Calculated properties

## GeSi2C2Sn [I-4m2, no. 119], arsenic substituting for tin, sublattice concentration 1/5
r2SCAN results
near-Fermi-level density of states (DOS, window half-width ≈ 0.4 eV): 0.096 states/eV per atom

## HfZrSe2Te2 [P3m1, no. 156], lanthanum substituting for hafnium, sublattice concentration 1/4
PBEsol results
remark: doubtful: the average over energy may be far from the value at the Fermi level itself, and can even change the other way
near-Fermi-level density of states (DOS, window half-width ≈ 0.4 eV): 0.254 states/eV per atom

## rhombohedral germanium(II) selenide
rSCAN results
calculated bandgap: 0.51 eV
lab value: GeSe (Pnma): band gap = 1.13 eV (single crystal, room-temperature absorption)

## NaSrIn3P4 [P-43m, no. 215], platinum substituting for sodium, sublattice concentration 1/4
PBE results
a: 6.344 Å
avg. dopant–NN distance (4 neighbors): 2.408 Å
relative change in volume per atom: -0.034 %

## ZrTiCoSi2 [I-4m2, no. 119], niobium substituting for zirconium, sublattice concentration 1/5
MACE-MPA-0 (machine-learned potential) results
substitution energy: 1.36 eV

## rutile-type zirconium(IV) oxide [P42/mnm, no. 136]
PBE results
formation enthalpy: -3.45 eV/atom
lab value: ZrO2 (α, P21/c): formation enthalpy = -1097.5 kJ/mol (298 K)

## Sb2Ge3O9, aluminum substituting for germanium in a sheet, sublattice concentration 1/6
PBEsol+D3 results
VBM depth below vacuum: 6.00 eV

## PbZnSSe [P63mc, no. 186], (10-10) facet, 6.8-Å-thick slab
HSE06@PBE results
calculated direct gap Eg,dir: 2.876 eV

## 3C-metallic silver
PBEsol results
near-Fermi-level density of states (DOS, window half-width ≈ 0.2 eV): 0.263 states/eV per atom
average Fermi velocity: 14.16 10⁵ m/s

## ordered AlAs0.5P0.5 [P3m1, no. 156], (11-20) facet, 5.9-Å-thick slab
LDA results
average nearest-neighbor distance: 2.359 Å
separation of the film's two opposite outermost atomic planes: 4.433 Å
shortest interatomic distance d_min: 2.296 Å

## L10 AuCu [P4/mmm, no. 123], (110) facet, 16.0-Å-thick slab
PBEsol results
γ_surf: 1.42 J m⁻²

## C40 TaSi2 [P6422], (0001) surface, 8.7 Å film
PET-OMAD-S (machine-learned potential) results
γ_surf: 2.26 J m⁻²

## BaNCSCl [P21/m, no. 11], (010) facet, 7.0-Å-thick slab
PBE results
VBM depth below vacuum: 5.54 eV

## VSeTe [P-3m1, no. 164]
PBE+D2 results
electronic DOS g(EF): 0.180 states/eV per atom
spin polarization P close to the Fermi level: -53.42 %
maximum atom-resolved spin moment: 0.805 μB

## GeSi6 [Cm], Sb substituting for Ge (site 2 of 2), 1 in 6
PBEsol results
remark: doubtful: it relaxed to a cell whose proportions differ from the given one's by over 8%
substitution energy: 1.06 eV

## Heusler VMn2Al [Fm-3m, no. 225], (110) facet, 6.1-Å-thick slab
PBEsol results
remark: doubtful
average nearest-neighbor distance: 2.463 Å
separation of the film's two opposite outermost atomic planes: 4.455 Å
shortest interatomic distance d_min: 2.436 Å